Computed values

Crystal, Symmetry, Case, Functional, Remark, Calculated bandgap [eV], experiment
C22H32O4, "P-1, no. 2", -, HSE06+D3(BJ), -, 4.06, -
Ag2AuSb4, "C2/m, no. 12", -, HISS, -, 0.00, -
RbNaRhF6, P312, -, HISS, doubtful, 3.62, -
Hf3Pd2Al3, "P-62m, no. 189", [1-100] axis strained uniaxially by -2%, HSE12s, -, 0.00, -
IrGe, P63mc, -, hybrid DFT (HSE06), -, 0.00, "IrGe (B13, MnP type, Pnma): band gap 0 eV (a metal, no gap)"
Pd8SbP2, C2/m, -0.75% biaxial strain in the (100) plane, DFT (r2SCAN), -, 0.00, -
CaInSn, "P6_3/mmc, no. 194", at 1.5 gigapascals, HISS, -, 0.00, -
HfZr2PtSe8, "P2/m, no. 10", -, r2SCAN+D3(BJ), -, 0.70, -
RuAl2, "Pnma, no. 62", -, hybrid DFT (HSE06), -, 0.00, "RuAl2 (Fddd): band gap 0.3 eV (polycrystal, 95% dense, Arrhenius fit of resistivity above 500 K)"
Sc4FePt, "P4/mmm, no. 123", -, DFT (LDA), -, 0.00, -
Sc6FeSe2, "P-62m, no. 189", -, DFT (r2SCAN), -, 0.00, -
Mg5PbSSe5, "R3, no. 146", -, vdW-DF3-opt2, -, 1.49, -
MgScCuZn, "P4_2/mmc, no. 131", -, DFT-PBEsol, -, 0.00, -
LaY4Cd5, "P4/mmm, no. 123", -, WC, -, 0.00, -
Zn2GaIn, "Pmma, no. 51", keeping the Zn2GaAl lattice, hybrid DFT (HSE06), -, 0.00, -
ScGaCl6, "C2, no. 5", -, evGW@r2SCAN, -, 7.38, -
Ti6CuGa2, P-62m, -, DFT-PBEsol, -, 0.00, -
MgZnSi2P4O16, "C2/m, no. 12", -, hybrid DFT (HSE06), -, 6.38, -
TaNbWMo, "F-43m, no. 216", [001] axis strained uniaxially by +1.5%, HISS, -, 0.00, -
C4H10N4O2, "P2_1/c, no. 14", -, OFR2, -, 4.35, -
CrIBr2, "C2, no. 5", ferromagnetically ordered, hybrid DFT (HSE06), -, 2.23, -
Cr7Ge, "Pm-3, no. 200", (111) in-plane biaxial strain of -1%, HISS, -, 0.00, -
Rb3AsS4, "I-43m, no. 217", -, MN12-SX, -, 3.13, -
InPTe, "C2/m, no. 12", -, HSEsol, -, 0.00, -
Pt5Ge2Si3, "P2/m, no. 10", at 4.5 gigapascals, revTPSS, -, 0.00, -
ZrTiSi4, "P-1, no. 2", "+4.5% shear, axes [100] and [010]", hybrid DFT (HSE06), -, 0.00, -
SrMg2Sb2O8, "R-3, no. 148", "(0001) biaxial strain, ε∥ = +2.25%, ε⊥ = 0", hybrid DFT (HSE06), -, 3.60, -
Nb2W3Mo4, "P-3m1, no. 164", -, AM05, -, 0.00, -
Hf4FeGa, "P4/mcc, no. 124", -, hybrid DFT (HSE06), -, 0.00, -
GeO2, I4/m, -, hybrid DFT (HSE06), -, 4.92, "GeO2 (rutile, P42/mnm): band gap 4.68 eV"
Mn3Si, "Pm-3n, no. 223", -, OFR2, -, 0.00, "Mn3Si (Fm-3m): band gap 0 eV (a metal, no gap)"
dry ice (CO2), -, at 4 gigapascals, r2SCAN+D4, -, 7.79, -